{"formula": "cubic RuZrLiP", "sg": "#216", "xc": "GGA-PBEsol", "remark": "without LO-TO splitting", "highest phonon wavenumber at q = 0 (without LO–TO splitting) [1/cm]": 417}
{"formula": "monoclinic WLuSr2O6", "sg": "#12", "xc": "GGA-PBEsol", "Debye temperature derived from elastic moduli [K]": 383.1}
{"formula": "tetragonal MgCs2H4", "sg": "#139", "case": "+2.4% (100) biaxial strain", "xc": "GGA-PBEsol", "mean atomic volume [Å^3/atom]": 19, "expt.": "unstrained MgCs2H4 (Pnma): volume = 23.59 Å³/atom (diffraction)"}
{"formula": "cubic AlSrNaH6", "sg": "#216", "xc": "HSE", "calculated min. direct gap [eV]": 3.620, "harmonic average of the effective mass of holes over crystal directions [mₑ]": 0.592, "G_VRH [GPa]": 25.37, "VRH-averaged elastic modulus E [GPa]": 61.48, "elastic stiffness coefficient c11 [GPa]": 69.33, "elastic stiffness coefficient c12 [GPa]": 18.66}
{"formula": "monoclinic GaV3O8", "sg": "#8", "case": "ε_[010] = -1.2%, uniaxial", "xc": "LDA", "net spin moment [μB per atom]": 0.2}
{"formula": "LaMn2Ge2N", "sg": "Cmmm", "xc": "r²SCAN", "transverse elastic wave velocity in the polycrystal [km/s]": 3.051, "Debye temperature derived from elastic moduli [K]": 398.5}
{"formula": "rhombohedral ZnHg3CdSe5", "sg": "#160", "xc": "PET-OMat-S (machine-learned potential)", "elastic stiffness coefficient c44 [GPa]": 14.27, "VRH Poisson's ratio": 0.337, "aggregate compressional wave velocity V_P [km/s]": 3.110, "transverse elastic wave velocity in the polycrystal [km/s]": 1.542, "Debye temperature derived from elastic moduli [K]": 167.3}
{"formula": "trigonal Cd5ZnS2Te4", "sg": "#156", "xc": "GGA-PBEsol", "softest optical mode frequency at q = 0 (negative if unstable) [1/cm]": 18.49, "Tr(κ_L)/3 at 300 K [W/(m K)]": 2.875, "phonon thermal conductivity perpendicular to the c-axis at 300 K [W/(m K)]": 3.242, "directionally averaged lattice thermal conductivity at 300 K without isotope scattering [W/(m K)]": 2.914}
{"formula": "tetragonal AlZn2Ag4", "sg": "#139", "xc": "MACE-MPA-0 (machine-learned potential)", "remark": "doubtful: it relaxed to a cell whose proportions differ from the given one's by over 8%", "mean atomic volume [Å^3/atom]": 18}
{"formula": "triclinic Ag2BeGeTe3Se", "sg": "#1", "xc": "HSE", "calculated min. direct gap [eV]": 1.351}
{"formula": "Sc5Co4Fe", "sg": "P4/mmm", "xc": "r²SCAN", "softest optical mode frequency at q = 0 (negative if unstable) [1/cm]": 67.82}
{"formula": "Al3InSi2S2", "sg": "C2", "xc": "GGA-PBEsol", "mean atomic volume [Å^3/atom]": 23}